cubic Fe3Sn [Fm-3m], FM spin arrangement by PBE -> magnetic moment per atom 1.64 Bohr magnetons per atom [experiment: Fe3Sn (P63/mmc): net moment 1.7 μB/atom (at 2 K, by SQUID magnetometry, on a single crystal)]
SnZnO2 [P4mm] by r²SCAN+D3(BJ) -> E_form -1.26 eV atom⁻¹
LiBiO3 [R-3] by r2SCAN (remark: doubtful) -> hole conductivity effective mass (directional harmonic mean) 3.613 m0
monoclinic TlMn6VO12 [C2/m] by r2SCAN -> largest atomic spin magnetic moment 3.830 Bohr magnetons
rhombohedral indium oxide (In2O3) [R3m] by WC (remark: doubtful: it includes the strain energy of another functional's geometry) -> ΔE relative to R-3c 78.30 meV/atom
tetragonal Ni2Cu [I4/mmm] by PBEsol (remark: doubtful: it includes the strain energy of another functional's geometry) -> E_form 0.05 eV atom⁻¹
Ag2InSbO5 [P4mm] by r2SCAN -> mean density of states in a window of roughly ±0.2 eV centred on EF 0.483 states/eV per atom
rhombohedral Na2Mn3VO8 [R-3m] by PBEsol -> lattice parameter a 5.936 Å, cell length c 14.70 Å, crystal density 4.329 g/cm^3, mean nearest-neighbor separation 1.970 Å, min. V–1NN distance 1.972 Å, maximum first-shell bond length around vanadium 1.972 Å